We ran vdW-DF-cx on spinel zinc cobaltite and found that its V/N is 9.4 Å³ per atom.

We ran MS2 on W [Im-3m] and found that its V/N is 15.6 Å³ per atom. Experiment gives it a volume of 15.85 Å³/atom (diffraction).

We ran r2SCAN+rVV10 on C15 ZrV2 [Fd-3m] and found that its V/N is 16.8 Å³ per atom. Experimentally, ZrV2 (Fd-3m) has a volume of 17.23 Å³/atom (diffraction).

We ran r2SCANh on D022 niobium trialuminide [I4/mmm] and found that its V/N is 15.7 Å³ per atom.

When titanium(III) oxychloride [Pmmn] is calculated with rVV10, the V/N is 16.4 Å³ per atom. Measurements on TiOCl (Pmmn) find a volume of 17.14 Å³/atom (diffraction).

We ran vdW-DF-cx on CsInTe2 [C2/c] and found that its V/N is 42.5 Å³ per atom. In experiments on it, the volume is 42.56 Å³/atom (293 K, diffraction).

When chalcopyrite silver indium telluride is calculated with vdW-DF3-opt2, the V/N is 33.9 Å³ per atom. When it is measured, the volume is 33.02 Å³/atom (diffraction).

When hexagonal Sc3In is calculated with rev-vdW-DF2, the V/N is 22.6 Å³ per atom. When it is measured, the volume is 23.13 Å³/atom (diffraction).

We ran revTPSS on rutile iron(II) fluoride and found that its V/N is 12.2 Å³ per atom. Experiment gives it a volume of 12.17 Å³/atom (diffraction).

We ran SCAN on Pb [Fm-3m] and found that its V/N is 30.7 Å³ per atom. Experimentally, Pb (Fm-3m) has a volume of 30.33 Å³/atom (diffraction).

When Na3VB6O13 [P2_12_12_1] is calculated with DFT-PBEsol, the V/N is 10.8 Å³ per atom. Experimentally, it has a volume of 10.77 Å³/atom (273 K, diffraction).

We ran DFT-PBE on chromium(II) orthosilicate [Fddd] and found that its V/N is 11.3 Å³ per atom. Measurements on it find a volume of 10.89 Å³/atom (diffraction).

When stibnite antimony sulfide [Pnma] is calculated with optB88-vdW, the V/N is 25.1 Å³ per atom. In experiments on Sb2S3 (Pnma), the volume is 24.36 Å³/atom (diffraction).

We ran rev-vdW-DF2 on hcp cadmium [P6_3/mmc] and found that its V/N is 21.8 Å³ per atom. In the lab, Cd (P63/mmc) shows a volume of 21.59 Å³/atom (diffraction).

We ran PBE+U on wolframite-type magnesium tungstate and found that its V/N is 11.3 Å³ per atom. Measurements on MgWO4 (P2/c) find a volume of 10.98 Å³/atom (diffraction).

When CaTiSiO5 [C2/c] is calculated with PBE0, the V/N is 11.5 Å³ per atom. In the lab, it shows a volume of 12.44 Å³/atom (diffraction).